crystal & space group & system & lab value & functional & remark & result \\
\hline
Ge1 Si10 Sn3 & R3m, rhombohedral & - & - & r2SCAN & - & E_f 0.12 eV per atom \\
L12 TiIr3 & Pm-3m & - & volume 14.21 Å³/atom (diffraction) & PBEsol & - & atomic volume 14.1 Å³ per atom \\
MnGe4SSe4 & R3m & - & - & PET-OMat-S (machine-learned potential) & not the ground state & elastic stiffness coefficient c11 51.45 GPa; elastic stiffness coefficient c12 50.96 GPa; elastic stiffness coefficient c13 18.64 GPa; elastic stiffness coefficient c33 33.96 GPa; elastic stiffness coefficient c44 -23.87 GPa \\
wurtz-stannite Cu2CdSiS4 & - & uniaxial [010] strain of +0.75% & - & r2SCAN & - & longest Cu bond length in the first coordination shell 2.324 Å; mean transverse normal strain -0.221 % \\
Cu1 Ni1 P1 & F-43m, cubic & - & - & LAK & - & electronic density of states near the Fermi level (within about 0.2 eV) 0.589 states/eV per atom; average electron speed at the Fermi level 6.359 10⁵ m/s \\
Al1 Au1 Ta2 & I4/mmm, tetragonal & - & - & LDA & - & calculated bandgap 0.00 eV \\
Al2 I2 S1 Se1 & P-1, triclinic & - & - & BEEF-vdW & - & atomic volume 36.3 Å³ per atom \\
Ge3 Mo1 Si1 Ti1 & C2, monoclinic & (010)-plane biaxial strain: -1.5% & - & PET-MAD-S 1.6 (machine-learned potential) & - & atomic volume 14.5 Å³ per atom \\